Calculated properties

monoclinic SnWZrS₆ (Cm) was studied in rev-vdW-DF2, where its V/N equals 21.3 Å³/atom. Within DFT-HSE06, orthorhombic SnZrLi₈O₈ (Amm2) is found to have a V/N of 10.5 Å³/atom. monoclinic ordered BiAlTe₁.₅S₁.₅ (Pm) was studied in HSE06+D3, where its V/N equals 26.8 Å³/atom. Within DFT-r2SCAN, TiNi3 (R-3m) is found to have a V/N of 11.4 Å³/atom. Experimentally, TiNi3 (P63/mmc) has a volume of 11.67 Å³/atom (diffraction). orthorhombic InZr₅ (Cmmm) was studied in DFT-PBEsol, where its V/N equals 21.9 Å³/atom. rhombohedral SnZr₃HfO₁₀ (R3m) was studied in DFT-PBEsol, where its V/N equals 10.8 Å³/atom. Within DFT-PBEsol, monoclinic NbBiBa₂O₆ (C2/m) is found to have a V/N of 15.5 Å³/atom. tetragonal Ni₂CeP₂ (I4/mmm) ((100)-plane biaxial strain: -0.8%) was studied in DFT-r2SCAN, where its V/N equals 14.3 Å³/atom. Within DFT-HSE06, orthorhombic CdAl₅Sr₄ (Amm2) is found to have a V/N of 29.9 Å³/atom. Within DFT-r2SCAN, monoclinic CdPb₄Te₅ (C2/m) is found to have a V/N of 33.5 Å³/atom. monoclinic NbMgSr₂O₆ (C2/m) ((001)-plane biaxial strain: +3%) was studied in PET-OMat-S (machine-learned potential), where its V/N equals 13.8 Å³/atom. Within DFT-HSE06, Rb2NiPbO4 (P2/m) is found to have a V/N of 15.0 Å³/atom. Within DFT-r2SCAN, monoclinic ordered Ta₀.₅Nb₁.₅RuSi₂ (Cm) is found to have a V/N of 15.0 Å³/atom. orthorhombic Yb₄SiSe₃ (Cmmm) was studied in DFT-r2SCAN, where its V/N equals 24.8 Å³/atom. tetragonal Cu₂SrSe₄ (I4₁/a) was studied in SCAN+rVV10, where its V/N equals 24.0 Å³/atom. inverse perovskite InSc₃N (+1.5% uniaxial deformation along [001]) was studied in vdW-DF-cx, where its V/N equals 17.6 Å³/atom. Measurements on unstrained InSc3N (Pm-3m) find a volume of 17.60 Å³/atom (diffraction).